compound; symmetry; case; theory; remark; result; experimental value
AgCu2O4; C2/m; double counting: following, kelvin: 600; r2SCAN+DMFT at 600 K, paramagnetic; -; energy gap from paramagnetic DMFT 0.0 eV; -
Pt31GeS32; Amm2, No. 38; -; r2SCANh; -; computed electronic band gap 0.98 eV; -
Ir12Zn12B; Cm, No. 8; -; r2SCAN; -; net spin moment 0.00 μB per atom; -
V4WMo3O22; Cc, No. 9; -; r2SCAN; -; "elastic shear modulus 46 GPa; Young's modulus 111 GPa"; -
ThZrBi; I4/mmm, No. 139; -; PBEsol; -; "theoretical density 10.79 g/cm³; energy relative to competing phases 10 meV per atom; DOS(EF) 0.86 per eV per atom"; -
Mg11CdZn12O24(10-1); Pm, No. 6; -; r2SCAN+rVV10; -; "electron affinity χ from a semilocal functional 4.17 eV; ionisation energy I at the semilocal level 6.53 eV"; -
NaLa12Sn2VO24; R3, No. 146; -; r2SCAN; -; "elastic shear modulus 34 GPa; Young's modulus 91 GPa"; -
NbS3-I; P-1; -; DD-RSH-CAM with spin-orbit coupling; -; offset of the lowest direct gap above the band gap calculated with DD-RSH-CAM 0.32 eV; -
CdZn2BeTe4; Pmc21, No. 26; -; r2SCAN+rVV10; -; formation energy from the elements -0.50 eV/atom; -
MoZn2Al5; P3; -; r2SCAN; -; "theoretical density 5.00 g/cm³; energy relative to competing phases 39 meV per atom; E_coh 3.48 eV/atom; DOS(EF) 0.24 per eV per atom"; -
ScIn7O12; C2/c, No. 15; -; HSE06; -; "computed min. direct gap 3.10 eV; computed energy gap including spin-orbit interaction 3.02 eV"; -
SrCa3Lu8O16(20-1); Pm, No. 6; -; r2SCAN; may be polar; γ_surf 1.35 J/m^2; -
Na3SeS2(11-21); P-62m, No. 189; -; r2SCAN+rVV10; -; γ_surf 0.47 J/m^2; -
Ni6Ge2Si; P-62m, No. 189; -; r2SCAN; -; net spin moment 0.00 μB per atom; -
Fe3As; Pm-3n, No. 223; -; r2SCAN; -; computed electronic band gap 0.00 eV; -
RePt; P-3m1, No. 164; -; r2SCAN; -; "theoretical density 21.16 g/cm³; E_coh 6.74 eV/atom; DOS(EF) 0.75 per eV per atom"; -
Bi12AlO20; I23; -; r2SCAN; -; formation energy from the elements -1.40 eV/atom; -
Ba3SbBO3; P63/mmc, No. 194; -; HSEsol; -; formation energy from the elements -2.47 eV/atom; -
CuIn31P31At; R3m, No. 160; -; r2SCAN+rVV10; -; bulk modulus B 69 GPa; -
Y2TaAlC2; P63/mmc; -; r2SCAN; -; net spin moment 0.00 μB per atom; -
BaCu2GeSe2S2; Ama2, No. 40; -; r2SCAN; -; formation energy from the elements -0.91 eV/atom; -
Al4Nb3O14; P-1, No. 2; -; HSE06; -; computed electronic band gap 1.88 eV; -
ScHfN2; R-3m; -; r2SCAN; -; computed electronic band gap 0.00 eV; -
NiPt2(0001); P-3m1, No. 164; ISPIN = 1; r2SCAN+rVV10; -; electron work function 5.54 eV; -
Gd8Si4O19; P21, No. 4; -; r2SCAN; -; bulk modulus B 138 GPa; -
V5S8; P2/m, No. 10; -; r2SCAN; -; "elastic shear modulus 28 GPa; Young's modulus 69 GPa"; -
Ba4Zr4Al14Te; P4/mmm, No. 123; -; r2SCAN; -; cell volume per atom 24.8 Å3/atom; -
PbO2; Pa-3, No. 205; -; r2SCAN; -; cell volume per atom 16.4 Å3/atom; PbO2 (P42/mnm): volume 13.88 Å³/atom (diffraction)
B2SeS; R3m, No. 160; -; HSE06; -; computed electronic band gap 2.79 eV; -
Ti4TaO2; P63/mmc, No. 194; -; r2SCAN; -; "theoretical density 7.35 g/cm³; energy relative to competing phases 57 meV per atom; E_coh 6.27 eV/atom; DOS(EF) 0.67 per eV per atom"; -
BaLaBiBeS5(100); P212121, No. 19; -; r2SCAN+rVV10; -; γ_surf 0.64 J/m^2; -
Mo2O5; Pmmn, No. 59; -; r2SCAN+U; -; net spin moment 0.00 μB per atom; -